Calculated properties

SevenNet-0 (machine-learned potential) run on Ta6CN2 [P312] finished: volume = 14 Å³ per atom
PET-OMat-S (machine-learned potential) run on TaTiN2 [Imm2] finished: bulk modulus = 298 GPa
DFT (PBEsol) run on Co2InAs [P21], lattice fixed to that of Co2InSb finished: mean distance to the nearest neighbour = 2.388 Å, mean distance from the As site to its 13 nearest neighbours = 2.847 Å
DFT (PBE) run on MgCd3S4 [R3m], +2.4% strain along the [0001] axis, no transverse cell relaxation finished: hole mass (harmonic mean over directions) = 0.417 m_e
PW91 run on Heusler MnCo2Ge finished: net magnetic moment = 1.3 μB per atom [experiment: saturation moment per atom 1.272 μB (polycrystal, saturation magnetisation from M-H loops at 5 K)]
DFT (LDA) run on BaGd [Pm-3m], ε_biax = +1% in the (001) plane (remark: doubtful) finished: density of states within about 0.2 eV of the Fermi level = 3.454 states/eV per atom, spin polarisation near the Fermi level = -48.24 %
DFT (PBE) run on BaSrHfSnO6 [Pmmm] finished: volume = 14 Å³ per atom
GW (G0W0 from LDA) run on WMoS2Se2 [P-6m2] (remark: doubtful) finished: computed band gap = 0.9 eV [experiment: WMoS2Se2 (alloy, P63/mmc): optical gap 1.74 eV (nanostructure, UV-Vis absorbance)]
DFT (r2SCAN) run on Rb2PbSeSO6 [R-3m] (remark: doubtful) finished: hole mass (harmonic mean over directions) = 7.400 m_e
HSE06@PBE run on indium(II) telluride, two-dimensional structure, uniaxial strain of +1% in the sheet plane, transverse to the shortest primitive vector finished: computed band gap = 1.9 eV
HSE06@PBE run on InAl2P3 [Pmm2], ε_biax = -2.4% in the (010) plane finished: computed band gap = 1.9 eV
PET-MAD-S 1.6 (machine-learned potential) run on Au2CuInSn4 [Pmn21] finished: formation energy = 0.0 eV per atom
HSE06@PBE run on aragonite calcium carbonate finished: computed band gap = 6.3 eV
DFT (PBE) run on Ba2ScTaO6 [P4/mmm], -1.2% biaxial strain in the (001) plane finished: volume = 14 Å³ per atom
DFT (PBE) run on ZrSSe, two-dimensional structure (remark: doubtful: the result may have an error that comes from the set-up or the analysis) finished: mean electron effective mass = 0.41 electron masses
DFT (PBE) run on Al5NP3As [Cm] finished: density = 2.797 g/cm³, mean distance to the nearest neighbour = 2.211 Å, lattice constant a = 19.78 Å, lattice constant b = 3.757 Å, lattice constant c = 5.248 Å, β of the conventional cell = 105.4 °
PET-OMAD-S (machine-learned potential) run on lead metagermanate [Pm-3m] finished: volume = 11 Å³ per atom [experiment: PbGeO3 (R-3): volume 17.08 Å³/atom (293 K, diffraction)]
PET-OMat-S+D3(BJ) (machine-learned potential) run on YSc2InN4 [Pmm2] finished: lowest optical phonon at the zone centre (negative if imaginary) = 108.4 cm⁻¹
RPBE run on BaRh2B2 [I4/mmm] (remark: doubtful: it includes the strain energy of another functional's geometry) finished: formation energy = -0.5 eV per atom
PBE+D3(BJ) run on Al4TeSe2S [P3m1] finished: lowest optical phonon at the zone centre (negative if imaginary) = 22.90 cm⁻¹
PBE+rVV10L run on In6TeSSe4, sheet (remark: doubtful) finished: electron affinity = 4.4 eV
PBE+D3(BJ) run on HfSSe [P3m1], [11-20], [1-100] shear strain component = +3.6% finished: mean distance to the nearest neighbour = 2.585 Å, shortest distance from Hf to its first shell of neighbours = 2.529 Å, longest distance from Hf to its first shell of neighbours = 2.691 Å
DFT (PBE) run on Pb3ZrTi2O9 [P4mm] (remark: doubtful: it includes the strain energy of another functional's geometry) finished: formation energy = -2.3 eV per atom
DFT (PBE) run on TaNbSe5 [I4mm] finished: formation energy = -0.3 eV per atom
SevenNet-0 (machine-learned potential) run on Sr2ZrPbO6 [C2/m] finished: lowest optical phonon at the zone centre (negative if imaginary) = 47.37 cm⁻¹
MEAM (force field) run on Pd4Ni3 [R-3m], +1% biaxial strain in the (0001) plane finished: energy relative to the unstrained cell = 2.611 meV/atom, mean in-plane stress, positive in tension = 3.037 GPa
DFT (PBEsol) run on Sn3V2O8, two-dimensional structure finished: electron affinity = 3.5 eV
PET-OMAD-S+D3(BJ) (machine-learned potential) run on tetradymite-type Sb2SeTe2 [R-3m], -1.6% biaxial strain in the (0001) plane finished: energy relative to the unstrained cell = 2.322 meV/atom, mean in-plane stress, positive in tension = -0.843 GPa
rev-vdW-DF2 run on PbHgSSe [R3m] finished: formation energy = -0.2 eV per atom
DFT (PBEsol) run on GeV3C3Sn [Pmm2], 4 GPa finished: lattice constant a = 3.284 Å, lattice constant b = 6.679 Å, lattice constant c = 5.066 Å, density = 5.681 g/cm³, mean distance to the nearest neighbour = 2.003 Å, shortest distance from C to its first shell of neighbours = 1.903 Å
DFT (r2SCAN) run on CsGa7 [R-3m], +2% axial strain in the [0001] direction finished: mean transverse strain = -0.248 %
DFT (r2SCAN) run on TaSnS2Se2 [P3m1], ε_biax = -2.4% in the (0001) plane finished: density of states within about 0.2 eV of the Fermi level = 0.288 states/eV per atom